Simulation summary

DFT (r2SCAN) predicts that a (001)-oriented KIrPtSi2 surface in I-4m2 has a surface energy of 0.39 J/m^2.
r2SCAN+U gives CdMn3Si2O8 in Pmn21 a shear elastic modulus of 49 GPa and a modulus of elasticity in tension of 129 GPa.
r2SCAN+rVV10 predicts that Cu2MgRe2Cl12 in P2 has a magnetization M of 0.00 Bohr magnetons per atom.
r2SCAN+rVV10 gives the (110) surface of Se2S in C2 a surface energy of 0.18 J/m^2.
DFT (r2SCAN) predicts that a (100)-oriented Zr2Co2Ga3Al7 surface in Pmm2 (ISPIN = 1) has a surface energy of 1.62 J/m^2.
r2SCAN+rVV10 predicts that SrZnTe2 in Pnma has a bulk modulus K of 35 GPa.
As measured, CrNbO4 (alloy, P42/mnm) has a bulk modulus of 180 GPa. DFT (r2SCAN) predicts that CrNbO4 (chromium niobate) in I41md has a bulk modulus K of 225 GPa.
hybrid DFT (HSE06) gives HgZnSe2 in I-42d a calculated electronic band gap of 1.00 eV.
DFT (r2SCAN) predicts that CuW6N9 in P-62m has a mass per unit volume of 11.17 g/cm3, a decomposition energy ΔEd (compound minus competing phases) of 266 meV per atom, a cohesive energy (E_coh) of 6.19 eV per atom and a total density of states (TDOS) at EF of 0.38 per eV per atom.
DFT (r2SCAN) gives TiV5W3Ag in P4/nmm an average volume per atom of 14.7 Å³/atom.
DFT (r2SCAN) gives Zr3Pd6In in P4/mmm an average volume per atom of 17.6 Å³/atom.
r2SCAN+rVV10 predicts that GdSc23PTe12S23 in Pm has an average volume per atom of 25.0 Å³/atom.
DFT (r2SCAN) predicts that the (302) face of CaSc2O4 (calcium scandate) in Pnma has a surface energy of 1.41 J/m^2.
hybrid DFT (HSE06) predicts that Ti7Sn16TeO48 in Fmmm has a magnetization M of 0.00 Bohr magnetons per atom.
DFT (r2SCAN) gives NaLiBe3O4 in I4/m an average volume per atom of 7.9 Å³/atom.
DFT (r2SCAN) gives Ta2MoSi in P42/nbc a magnetization M of 0.00 Bohr magnetons per atom.
DFT (PBEsol) gives SbAs3O6 in P212121 an equilibrium morphology flatness of 2.25, an elongation of the Wulff shape of 2.66 and a 5 nm particle formation energy of -1.206 eV per atom.
DFT (r2SCAN) predicts that YTc2 in Fd-3m has a mass per unit volume of 8.58 g/cm3, a decomposition energy ΔEd (compound minus competing phases) of 31 meV per atom, a cohesive energy (E_coh) of 5.69 eV per atom and a total density of states (TDOS) at EF of 1.13 per eV per atom.
r2SCAN+rVV10 predicts that AgSnBr3 in R3c has a magnetization M of 0.00 Bohr magnetons per atom.
DFT (PBEsol) gives ThSi (thorium monosilicide) in Fm-3m a shear elastic modulus of 42 GPa and a modulus of elasticity in tension of 110 GPa.
DFT (r2SCAN) gives Ruddlesden–Popper Ba3Zr2O7 a magnetization M of 0.00 Bohr magnetons per atom.
As measured, TiO2 (rutile, P42/mnm) has a mean surface energy of 2.2 J/m² (anhydrous surface). DFT (r2SCAN) gives the (411) face of TiO2 (titanium dioxide) in Pbca a surface energy of 0.96 J/m^2.
DFT (r2SCAN) predicts that Sr2ZrTiO6 in P21/c has a bulk modulus K of 172 GPa.
HSE06 with spin-orbit coupling where it matters, averaged at 300 K, over all directions predicts that Ca3Pb4S7 in R3 (carriers: holes) has an average hole effective mass (HSE06) of 0.56 mₑ.